DFT results

| Formula | Symmetry | Method | Remark | Result | measured |
|---|---|---|---|---|---|
| orthorhombic Li2GeO3 | Cmc21, orthorhombic | rVV10 | - | a 9.640 angstrom; lattice constant b 5.488 angstrom; c-axis length 4.933 angstrom | a = 9.634, b = 5.481, c = 4.843 Å (diffraction, on the paper's own axes) |
| half-Heusler MnIrSn | - | vdW-DF2 | - | a 6.334 angstrom | a = 6.182 Å (diffraction) |
| alpha-Mg2SiO4 | - | rVV10 | - | a 10.283 angstrom; lattice constant b 6.034 angstrom; c-axis length 4.805 angstrom | a = 10.207, b = 5.98, c = 4.756 Å (298 K, diffraction, on the paper's own axes) |
| monoclinic RbAuCl4 | C2/c, monoclinic | LAK | - | a 12.287 angstrom; lattice constant b 5.771 angstrom; c-axis length 9.929 angstrom; lattice angle β 101.08 degrees | b = 5.902 Å (crystal structure determination, on the paper's own axes) |
| pyrite-type MnSe2 | - | BEEF-vdW | - | a 6.473 angstrom | a = 6.428 Å (single crystal, single-crystal X-ray diffraction) |
| monoclinic Tl2CeP2S7 | P21/c, monoclinic | r²SCAN+D4 | - | a 9.382 angstrom; lattice constant b 6.748 angstrom; c-axis length 20.515 angstrom; lattice angle β 108.47 degrees | - |
| antifluorite Li2S | Fm-3m | vdW-DF2 | - | a 5.751 angstrom | a = 5.71 Å (fluorite, X-ray diffraction) |
| α-LiFePO4 | - | revPBE+D3 | D3 may have made this false | a 10.352 angstrom; lattice constant b 6.006 angstrom; c-axis length 4.690 angstrom | a = 4.695, b = 10.319, c = 6.003 Å (olivine, powder, 300 K, Pbnm setting, X-ray diffraction, on the paper's own axes) |